{"formula": "beta-carborundum", "case": "uniaxial strain ∥ [001]: +1.2%", "xc": "DFT (PBEsol)", "atomic volume [Å³ per atom]": 10.4, "observed": "unstrained SiC (F-43m): volume = 10.35 Å³/atom (diffraction)"}
{"formula": "Fe4SrKAs4", "sg": "C2/m, monoclinic", "xc": "SevenNet-0 (machine-learned potential)", "atomic volume [Å³ per atom]": 19.1}
{"formula": "SnZrHf2O8", "sg": "P-4m2, tetragonal", "xc": "SevenNet-l3i5 (machine-learned potential)", "atomic volume [Å³ per atom]": 11.6}
{"formula": "sodium metatantalate", "sg": "R3c, rhombohedral", "xc": "DFT (PBEsol)", "atomic volume [Å³ per atom]": 11.9, "observed": "NaTaO3 (Pnma): volume = 11.74 Å³/atom (diffraction)"}
{"formula": "NbSiC2", "sg": "P63mc", "xc": "DFT (PBE)", "atomic volume [Å³ per atom]": 12.4}
{"formula": "HfBa2O4", "sg": "I4/mmm, tetragonal", "xc": "PET-OMAD-S+D3(BJ) (machine-learned potential)", "atomic volume [Å³ per atom]": 16.1}
{"formula": "Ba2ZrSnO6", "sg": "Fm-3m", "case": "at 5 GPa", "xc": "PET-OMAD-S+D3(BJ) (machine-learned potential)", "atomic volume [Å³ per atom]": 13.6}
{"formula": "SnGeSi4O12", "sg": "C2", "case": "-1% biaxial strain in the (001) plane", "xc": "PET-OMat-S (machine-learned potential)", "atomic volume [Å³ per atom]": 14.0}
{"formula": "MnFeGaAs", "sg": "P21", "case": "+1.5% biaxial strain in the (010) plane", "xc": "DFT (LDA)", "atomic volume [Å³ per atom]": 12.5}
{"formula": "Fe2CoNi5", "sg": "Pmmm", "xc": "SevenNet-0 (machine-learned potential)", "atomic volume [Å³ per atom]": 11.1}
{"formula": "anti-Ruddlesden-Popper Sr4P2O", "xc": "DFT (PBE)", "atomic volume [Å³ per atom]": 26.7}
{"formula": "ordered In0.5Ga0.5P0.5Sb0.5", "sg": "Pmm2, orthorhombic", "case": "+2.4% (100) biaxial strain", "xc": "PBE+D3+SOC", "atomic volume [Å³ per atom]": 28.8}
{"formula": "Ni7Co2Fe3", "sg": "P-4m2, tetragonal", "case": "-2.4% (001) biaxial strain", "xc": "SevenNet-0 (machine-learned potential)", "atomic volume [Å³ per atom]": 10.9}
{"formula": "VTaO5", "sg": "Pmc2_1, orthorhombic", "xc": "DFT (r2SCAN)", "atomic volume [Å³ per atom]": 15.3, "observed": "VTaO5 (Pnma): volume = 16.19 Å³/atom (diffraction)"}
{"formula": "ScAl2BiO6", "sg": "R3", "xc": "DFT (PBEsol)", "atomic volume [Å³ per atom]": 10.4}
{"formula": "ScInO3", "sg": "P6_3/mmc, hexagonal", "case": "+0.5% (0001) biaxial strain", "xc": "MACE-MPA-0 (machine-learned potential)", "atomic volume [Å³ per atom]": 13.3}